Calculated properties

Sn4Se5S3 (Cm) by HSE06@PBE → calculated lowest direct bandgap 1.049 eV
wurtzite ZnS (P63mc), -3.6% uniaxial strain along [11-20] by GGA-PBEsol → calculated lowest direct bandgap 2.016 eV [observed: unstrained ZnS (2H, P63mc): band gap 3.91 eV (2 K, gap at Gamma)]
C2HfSi (P63mc, #186) by PBE0@PBE → calculated lowest direct bandgap 2.465 eV
GeN2OSi (Cc, #9) by HSE06+D3(BJ)-ATM → calculated lowest direct bandgap 5.462 eV
AlGa2P3 (P3m1, #156), uniaxially strained by -1.2% along [1-100] by HSE06@PBE → calculated lowest direct bandgap 2.819 eV
ordered Sn0.5Ge0.5Se2, nanosheet by SCAN → calculated lowest direct bandgap 0.601 eV
petedunnite (CaO6Si2Zn) (C2/c, #15), +2.25% [100]/[010] shear strain by PBE0@PBE → calculated lowest direct bandgap 7.263 eV
WO3 (tungstia) (Cmcm, #63) by HSE06@PBE → calculated lowest direct bandgap 3.017 eV [observed: WO3 (P21/c): smallest direct gap 3.5 eV (direct optical gap, photoelectrochemical)]
CsYTi2O6 (P4/mmm) by GGA-PBE → calculated lowest direct bandgap 1.731 eV
zinc-blende carborundum by HSE06@PBE → calculated lowest direct bandgap 5.763 eV [observed: smallest direct gap 6.0 eV (3C, 298 K)]
ceria (ceric oxide), -0.5% (001) biaxial strain by HSE06 → calculated lowest direct bandgap 3.771 eV [observed: unstrained CeO2 (cubic fluorite, Fm-3m): smallest direct gap 3.27 eV (powder, UV-vis absorption)]
FeOF (iron(III) oxyfluoride) (Pmn21, #31), -1.2% (001) biaxial strain by LDA → calculated lowest direct bandgap 0.943 eV
Cs2S3 (Cmc21), -2% biaxial strain in the (010) plane by HSE06 → calculated lowest direct bandgap 2.516 eV
GeHfO8Si2 (Pm, #6) by GW (G0W0@PBE) → calculated lowest direct bandgap 3.960 eV
ordered Zr0.75Hf0.25O2 (P4/mmm, #123), at 4.5 gigapascals by HSE06@PBE → calculated lowest direct bandgap 5.462 eV
HfO8TiZr2 (P-1, #2) by optB88-vdW → calculated lowest direct bandgap 2.540 eV
AlGa5P6 (Cm, #8), +2.25% [001]/[010] shear strain by HSE06@PBE → calculated lowest direct bandgap 2.348 eV
ordered Mg0.5Zn0.5O (P3m1, #156), -3% (10-10) biaxial strain by PBE0@PBE → calculated lowest direct bandgap 5.105 eV [observed: Mg0.5Zn0.5O (alloy, P63mc): band gap 4.5 eV (film)]
GeN8Si3Zn4 (P-4, #81), -0.8% (110) biaxial strain by LDA → calculated lowest direct bandgap 3.216 eV
ordered Sn0.5Ge0.5O2 (Pnc2, #30) by GW (G0W0@PBEsol) → calculated lowest direct bandgap 3.079 eV
Ge2ZrTiO6 (I4mm), at 10 GPa by GGA-PBEsol → calculated lowest direct bandgap 2.184 eV
Rb2Au2I3Cl3 (Fmm2) by HSE06@PBE → calculated lowest direct bandgap 0.925 eV
SnBr2 (tin dibromide) (Pnma, #62), (001) plane strained biaxially by -3.6%, remaining dimensions unchanged by HSE06@PBE → calculated lowest direct bandgap 2.956 eV [observed: unstrained SnBr2 (Pnma): band gap 3.4 eV]
C3GeSi2 (P3m1, #156), at the lattice parameters of SnSi2C3 by HSE06+D3(BJ) → calculated lowest direct bandgap 4.033 eV